Computed values

formula; symmetry; case; theory; remark; result; measured
Ag6Al; I4/mmm, No. 139; -; r2SCAN+SOC; -; density of states within about 0.2 eV of the Fermi level 0.252 states/eV per atom; -
monoclinic magnesium tungstate; -; Ag-on-W substitution (Ag_W), 1 in 4; DSH; doubtful; computed widest gap near the Fermi level 2.597 eV; undoped MgWO4 (wolframite, monoclinic, P2/c): band gap = 4.06 eV
Mn2Te3; P63/mcm; -; DFT (PBEsol); -; elastic Debye temperature 249.2 K; -
AgSiSr; P63/mmc, No. 194; neutral Ag antisite on the Si site (Ag_Si), 24-atom cell; r2SCAN+rVV10+SOC; -; density of states within about 0.4 eV of the Fermi level 0.531 states/eV per atom; -
1T-palladium ditelluride; -; I-on-Te substitution (I_Te), 8.33% I; PBEsol+DMFT; -; "largest lasting moment of a d shell in the paramagnet 0.042 μB; largest instantaneous moment of a d shell 0.821 μB"; -
Ag2GaPdY4; R-3m, No. 166; In-on-Ga substitution (In_Ga), 1 in 4; DFT-LDA; -; density of states within about 0.4 eV of the Fermi level 0.709 states/eV per atom; -
ferrous pyrophosphate (Fe2P2O7); C2/m, No. 12; Si-on-P substitution (Si_P), 1 in 6; r2SCAN meta-GGA; -; mean distance from the doped site to its 4 nearest neighbours 1.625 Å; -
AgIn4; I4/m, No. 87; (110) face, 14.6 Å film; DFT (PBEsol); doubtful: the cells may differ in a second way, such as a distortion that only some of them made, so their differences needn't come from the stated change; surface energy 0.5 J/m2; -
Hf5Se4; I4/m; neutral Hf vacancy (13-fold site), 27-atom cell; r2SCAN meta-GGA; -; density of states within about 0.4 eV of the Fermi level 0.535 states/eV per atom; -
F5Rb2V; Immm, No. 71; -; DFT (PBEsol); -; volume 18 Å³/atom; -
Al4Co3Rh; P4/mmm, No. 123; neutral Al antisite on the Rh site (Al_Rh), 32-atom cell; SOGGA11; doubtful; "density of states within about 0.4 eV of the Fermi level 0.530 states/eV per atom; net spin moment of the cell 0.072 μB"; -
Al4IrNi2Pt; I4mm, No. 107; -; OFR2; -; density of states within about 0.2 eV of the Fermi level 0.456 states/eV per atom; -